Computed values

According to WC, LiZnAs (space group No. 186) has a calculated minimum direct band gap of 0.571 eV. Experiment gives LiZnAs (F-43m) a band gap of 1.51 eV (300 K, optical absorption edge).
According to DFT (LDA), P (space group No. 166) (+2.4% strain along the [0001] axis, no transverse cell relaxation) has a strain energy of 0.942 meV per atom and a uniaxial stress (tension positive) of 0.532 GPa.
At the DFT-PBEsol level, LaCr7O12 (space group Im-3) shows a magnetization M of 1.1 Bohr magnetons per atom.
According to r²SCAN+D3(BJ), C18H10Te2 (space group No. 14) has a mean bond length between the Te site and its 2 nearest neighbours of 2.085 Å.
According to r²SCAN+D3(BJ), C6Cl2P2S4 (space group P21/c) (remark: doubtful: the gap is so narrow that the bands may be inverted) has a hole effective mass (harmonic mean over directions) of 2.175 mₑ.
According to DFT-PBEsol, La3Si2 (space group P4/mbm) has a calculated energy band gap of 0.0 eV.
According to DFT-PBEsol, KSbF6 (space group No. 225) has a one-third of the trace of the high-frequency dielectric tensor of 1.663, a static refractive index n(0) averaged over directions of 1.290 and a refractive index difference ne − no of 0.000.
According to HSE06+BSE, K2NaLaF6 (space group No. 124) (remark: doubtful) has an electron–hole binding energy of the lowest direct excitonic state of 1.656 eV, a lowest dipole-allowed exciton energy of 5.109 eV and a n(589 nm) with excitonic effects of 1.478.
According to rev-vdW-DF2, LiAsO2 (space group No. 129) has a heat of formation of -1.5 eV atom⁻¹.
According to SevenNet-l3i5+D3(BJ) (machine-learned potential), NaYSn2O6 (space group No. 123) has a Hill shear modulus of 77.81 GPa, a Young's modulus (Voigt–Reuss–Hill average) of 200.8 GPa, a C11 of 302.4 GPa, a C12 of 73.96 GPa, a C13 of 93.09 GPa and a C33 of 314.1 GPa.
At the SG4 level, In3B3N4As2 (space group Amm2) (remark: doubtful: it includes the strain energy of another functional's geometry) shows a heat of formation of 0.1 eV atom⁻¹.
At the r²SCAN+rVV10 level, GeBi2Te4 (space group No. 166) (-3.6% [11-20] uniaxial strain) shows a calculated energy band gap of 0.7 eV. As measured, unstrained GeBi2Te4 (R-3m) has a band gap of 0.18 eV.
According to WC, Ti3W3Al2C4 (space group No. 156) (remark: doubtful: it includes the strain energy of another functional's geometry) has a heat of formation of -0.6 eV atom⁻¹.
According to DFT (LDA), In2GaP2As (space group No. 107) has a density of electronic states g(E) within roughly 0.2 eV on either side of the Fermi level of 0.516 states/eV per atom.
At the DFT-PBEsol level, AuZnInSe3 (space group Cm) shows a volumetric mass density of 6.672 g/cm3, an average nearest-neighbor distance of 2.486 Å, a lattice constant a of 13.74 Å, a cell length b of 4.173 Å, a c-axis lattice parameter of 5.902 Å and a β (conventional cell) of 115.4 degrees.
According to r²SCAN+D3(BJ), C18H10Cl2O2S2 (space group No. 2) (-2.4% [100] uniaxial strain) has a lattice constant a of 3.734 Å, a cell length b of 8.789 Å, a c-axis lattice parameter of 11.29 Å, a volumetric mass density of 1.772 g/cm3, an average nearest-neighbor distance of 1.266 Å and a minimum first-shell distance around H of 1.080 Å. Measurements on C18H10Cl2O2S2 (P-1) find a = 3.861, b = 8.825, c = 11.232 Å (single crystal, 130 K, single-crystal X-ray diffraction, on the paper's own axes).
At the MS1 level, PbMg2ZnTe4 (space group Pmm2) shows a heat of formation of -0.6 eV atom⁻¹.
At the DFT-r2SCAN level, MnFeAu4Pd3 (space group P1) shows a volume per atom of 16 Å^3/atom.
According to GW (G0W0@PBEsol), La2Zr2O7 (space group No. 12) has a calculated energy band gap of 5.6 eV.
According to DFT-HSE06, RaMgSbH (space group No. 156) (constrained to the RaMgAsH lattice) has a calculated minimum direct band gap of 2.979 eV and a hole effective mass (harmonic mean over directions) of 0.376 mₑ.
According to DFT-r2SCAN, MgPd3Cu2 (space group No. 164) ((10-10) in-plane biaxial strain of +3%) (remark: doubtful: the k-mesh, or the interpolation on it, may be too coarse) has a density of electronic states g(E) within roughly 0.2 eV on either side of the Fermi level of 0.212 states/eV per atom.
At the DFT-HSE06 level, BaSrCaPbSe4 (space group No. 1) shows a calculated energy band gap of 2.8 eV.
According to GW (G0W0@r²SCAN), Li9BiSb2 (space group No. 71) ((001) in-plane biaxial strain of +0.75%) (remark: doubtful: the k-mesh, or the interpolation on it, may be too coarse) has a calculated energy band gap of 1.1 eV.
According to DFT-r2SCAN, Ce2CoRuSi2 (space group No. 115) has a magnetization M of 0.3 Bohr magnetons per atom.
According to DFT-PBEsol, AlNbO4 (space group No. 13) has an elastic Debye temperature θD of 657.1 K.
At the evGW0@PBEsol level, Cs2KYBr6 (space group No. 225) shows a calculated energy band gap of 6.8 eV.
According to rev-vdW-DF2, C7H5Br2NO2 (space group No. 2) has a calculated minimum direct band gap of 2.868 eV.
According to PET-MAD-S 1.6 (machine-learned potential), Ag2HgSiSTe3 (space group No. 8) (remark: without LO-TO splitting) has a highest phonon wavenumber at q = 0 (without LO–TO splitting) of 516 cm-1.
According to DFT-PBEsol, Pd3Co (space group No. 194) ((0001) in-plane biaxial strain of +1.5%) has a magnetization M of 0.8 Bohr magnetons per atom. Experiment gives unstrained Pd3Co (phase not stated) a saturation moment per atom of 0.85 μB (extrapolated to 0 K and infinite field, magnetic induction).
According to DFT-r2SCAN, Sr2CN2Cl2 (space group No. 164) has an electron effective mass m* of 0.76 mₑ.
At the DFT-HSE06 level, r-BN (space group No. 160) (external pressure of 6 GPa) shows a calculated minimum direct band gap of 6.187 eV. Measurements on BN (hexagonal (h-BN), P63/mmc) find a smallest direct gap of 6.45 eV (film, doped, 300 K, photocurrent excitation spectroscopy).
At the DFT-r2SCAN level, MoGe2 (space group No. 180) ((0001) in-plane biaxial strain of -1.5%) shows a volume per atom of 15 Å^3/atom. Measurements on unstrained MoGe2 (Pnma) find a volume of 15.65 Å³/atom (diffraction).